Computed values

monoclinic Cu3NiO(PO4)2 in P21/c, #14 was studied in r2SCAN+U, where its compression modulus equals 125 GPa.

cubic In5Se8 in F-43m, #216 was studied in r2SCAN+rVV10, where its compression modulus equals 46 GPa.

Within r2SCAN+rVV10, monoclinic LiTi2S4 in C2/m, #12 is found to have a compression modulus of 54 GPa.

Within DFT-r2SCAN, tetragonal Tc7Ni9 in I4/mmm, #139 is found to have a compression modulus of 253 GPa.

Within r2SCAN+rVV10, wurtzite GaP in P63mc is found to have a compression modulus of 90 GPa. Experiment gives GaP (F-43m) a bulk modulus of 88.7 GPa.

hexagonal AlZr4N3 in P63/mmc, #194 was studied in DFT-PBEsol, where its compression modulus equals 192 GPa.

Ag2ZnO4 in I41/amd was studied in r2SCAN+U, where its compression modulus equals 84 GPa.

Within r2SCAN+U, monoclinic BaCaCrF7 in P21/c, #14 is found to have a compression modulus of 58 GPa.

tetragonal Y2RuCd in P4/mmm, #123 was studied in r2SCAN+rVV10, where its compression modulus equals 80 GPa.

A-type Y2O3 was studied in DFT-r2SCAN, where its compression modulus equals 151 GPa. In experiments on Y2O3 (Ia-3), the bulk modulus is 148.9 GPa (polycrystal, 99.7% dense, ultrasonic).

orthorhombic YMoN2 in Pnma, #62 was studied in DFT-r2SCAN, where its compression modulus equals 225 GPa.

hexagonal ScS in P63/mmc, #194 was studied in DFT-r2SCAN, where its compression modulus equals 107 GPa.

monoclinic Pb2O3 in P21/c, #14 was studied in DFT-r2SCAN, where its compression modulus equals 78 GPa.

Within DFT-r2SCAN, Gd2W4O15 in P21/c is found to have a compression modulus of 48 GPa.

Within DFT-r2SCAN, tetragonal LiScO2 in I41/amd, #141 is found to have a compression modulus of 131 GPa.

orthorhombic AgInS2 in Pna21, #33 was studied in r2SCAN+rVV10, where its compression modulus equals 61 GPa. In the lab, AgInS2 (chalcopyrite, I-42d) shows a bulk modulus of 54.1 GPa.

Within DFT-r2SCAN, hexagonal YAgPb in P-62m, #189 is found to have a compression modulus of 73 GPa.

Within DFT-r2SCAN, Co5Ru3 in Cmmm is found to have a compression modulus of 194 GPa.

Within DFT-r2SCAN, tetragonal CaGeO3 in I41/a, #88 is found to have a compression modulus of 129 GPa. Experimentally, it has a bulk modulus of 124 GPa (garnet).

tetragonal Y4ThN4 in I4/m, #87 was studied in DFT-r2SCAN, where its compression modulus equals 129 GPa.

Within r2SCAN+U, tetragonal LiGdUF8 in I-4, #82 is found to have a compression modulus of 56 GPa.

Within DFT-r2SCAN, tetragonal NiHf2N2 in I4/mmm, #139 is found to have a compression modulus of 258 GPa.

CuPt-ordered InSb0.5As0.5 was studied in r2SCAN+rVV10, where its compression modulus equals 52 GPa.

Within r2SCAN+U, rhombohedral MgFeTi(PO4)3 in R3c, #161 is found to have a compression modulus of 138 GPa.

monoclinic ZrVO4 in P2/c, #13 was studied in r2SCAN+U, where its compression modulus equals 235 GPa.

Within r2SCAN+rVV10, CsSbO3 in Fd-3m is found to have a compression modulus of 130 GPa.

Within DFT-r2SCAN, hexagonal Sc2TiGeN2 in P63/mmc, #194 is found to have a compression modulus of 163 GPa.

Within r2SCAN+U, rhombohedral Ni3SeO6 in R3, #146 is found to have a compression modulus of 186 GPa.

Within r2SCAN+U, orthorhombic Ba2Sr6MnTi7O24 in Cmm2, #35 is found to have a compression modulus of 163 GPa.

rhombohedral LaAlO3 in R-3c, #167 was studied in DFT-r2SCAN, where its compression modulus equals 201 GPa. Measurements on it find a bulk modulus of 195.8 GPa (average of Carpenter et al.'s measured elastic constants).

Within DFT-r2SCAN, 6H hexagonal perovskite Ba3Cr2MoO9 is found to have a compression modulus of 141 GPa.

trigonal ErAgTe2 in P3m1, #156 was studied in r2SCAN+rVV10, where its compression modulus equals 51 GPa.